Computed values

HSE06 gives BaMn2Sb2 in I4/mmm a calculated smallest direct gap of 1.08 eV. As measured, BaMn2Sb2 (I4/mmm) has a band gap of 0.41 eV (tetragonal ThCr2Si2-type, four-probe electrical resistivity). HSE06 gives Tl2Se2O7 in P1 a calculated smallest direct gap of 4.41 eV and a calculated fundamental gap including spin–orbit effects of 4.26 eV. HSE06 gives Na2HgSiO4 in Pc a calculated smallest direct gap of 3.18 eV and a calculated fundamental gap including spin–orbit effects of 3.10 eV. HSE06 gives dysprosium vanadate (DyVO4) in P4/nbm (remark: 4f levels left out) a calculated smallest direct gap of 3.75 eV. In the lab, DyVO4 (I41/amd) shows a band gap of 3.72 eV (powder, diffuse reflectance). r2SCAN gives K4LiSn2N3 in P1 a calculated smallest direct gap of 0.21 eV. HSE06 gives Zr2TiO6 in Fddd a calculated smallest direct gap of 4.52 eV. HSE06 predicts that BaMgSe2 in Pnma has a calculated smallest direct gap of 2.52 eV. HSE06 predicts that AuInSe2 in P4_2/m has a calculated smallest direct gap of 3.46 eV and a calculated fundamental gap including spin–orbit effects of 3.07 eV. r2SCAN+rVV10 predicts that NbRuS4 in C2/m has a calculated smallest direct gap of 0.45 eV. r2SCAN+U predicts that LaNi2O3(NO2) in I-42m has a calculated smallest direct gap of 0.30 eV. r2SCANh gives MnFeO3 in Cc a calculated smallest direct gap of 2.07 eV, a ρ of 5.26 g cm⁻³ and an energy above the convex hull of competing phases of 25 meV per atom. When MnFeO3 (bixbyite, Ia-3) is measured, the density is 4.945 g/cm³. HSE06 predicts that Cs3TlSc2Te6 in C2/c has a calculated smallest direct gap of 1.83 eV, a ρ of 4.25 g cm⁻³ and an energy above the convex hull of competing phases of 70 meV per atom. r2SCAN gives LaYCrO6 in Pc a calculated smallest direct gap of 2.46 eV. r2SCAN+rVV10 gives PtO2(NO2)(NO3) in P4_2 a calculated smallest direct gap of 0.93 eV. r2SCAN predicts that SrCaAgF5 in P2_12_12_1 has a calculated smallest direct gap of 3.52 eV. HSE06 predicts that Y10O10Te3SCl2 in R3m has a calculated smallest direct gap of 1.57 eV and a calculated fundamental gap including spin–orbit effects of 1.20 eV.